Ni2 V1 Zn1 (space group P4/mmm) was studied in PET-OMat-S (machine-learned potential), where its volume equals 12.0 Å³ per atom.
Cd1 Mn3 Sc2 Zn3 (space group Cm) was studied in DFT-r2SCAN, where its volume equals 15.0 Å³ per atom.
Mn3 Pt1 Rh2 (space group P-3m1) was studied in DFT-PBEsol, where its volume equals 13.8 Å³ per atom.
Within LAK, B3 Br2 Cl1 O9 Sn6 (space group R3) is found to have a volume of 19.9 Å³ per atom.
Ga2 La1 Ni1 Rh1 (space group P4/nmm) was studied in r²SCAN+rVV10, where its volume equals 17.7 Å³ per atom.
Within DFT-PBEsol, Eu2 S3 Se1 (space group Imm2) is found to have a volume of 23.3 Å³ per atom.
Ag7 Cu3 (space group P4/mmm) was studied in EAM (force field), where its volume equals 15.5 Å³ per atom.
Hf3 N4 V1 (space group Pm-3m) was studied in DFT-PBEsol (remark: not the ground state), where its volume equals 10.9 Å³ per atom.
Co2 La4 Zn3 (space group P2/m) was studied in DFT-r2SCAN, where its volume equals 23.1 Å³ per atom.
Ta2W3 (space group P4/mmm) was studied in EAM (force field), where its volume equals 16.6 Å³ per atom.
In the lab, LuSe (Fm-3m) shows a volume of 21.67 Å³/atom (diffraction). rock-salt LuSe (space group Fm-3m) was studied in DFT-HSE06, where its volume equals 22.2 Å³ per atom.
Within DFT-PBEsol, Ca3 Fe1 O1 (space group Pm-3m) is found to have a volume of 21.1 Å³ per atom.
Zr3TeSe2 (space group R32) was studied in optPBE-vdW, where its volume equals 21.9 Å³ per atom.
F9 Pd2 Pt1 (space group P321) was studied in PET-MAD-S 1.6 (machine-learned potential), where its volume equals 16.4 Å³ per atom.
Within PET-OMAD-S (machine-learned potential), K1 Mg2 Rb1 Sb2 (space group P4mm) is found to have a volume of 32.1 Å³ per atom.
As measured, Nb2 O6 Sr1 (P21/c) has a volume of 13.18 Å³/atom (diffraction). Nb2 O6 Sr1 (space group P-31m) was studied in DFT-HSE06, where its volume equals 14.4 Å³ per atom.
Ba1 In6 Mg2 Sr1 (space group C222) was studied in DFT-PBEsol, where its volume equals 27.9 Å³ per atom.
Within DFT-r2SCAN, Al1 Cd1 In6 Mg8 (space group I4/mmm) is found to have a volume of 22.0 Å³ per atom.
Within MACE-MPA-0 (machine-learned potential), As2 Hf4 P1 Sb1 (space group P-6m2) is found to have a volume of 20.3 Å³ per atom.
Experiment gives Na3P (P63/mmc) a volume of 23.32 Å³/atom (165 K, diffraction). hexagonal Na3P (space group P63/mmc) was studied in DFT-r2SCAN, where its volume equals 22.9 Å³ per atom.
Ga1 Tl2 Zr1 (space group Fmmm) was studied in DFT-PBEsol, where its volume equals 21.3 Å³ per atom.
Ni2AsPO8 (space group Imm2) was studied in DFT-PBEsol, where its volume equals 8.8 Å³ per atom.
Within DFT-r2SCAN, Ga6 Ge5 La3 Si1 (space group R3) is found to have a volume of 22.6 Å³ per atom.
Within optB86b-vdW, RbVN2 (space group I-42d) is found to have a volume of 17.1 Å³ per atom.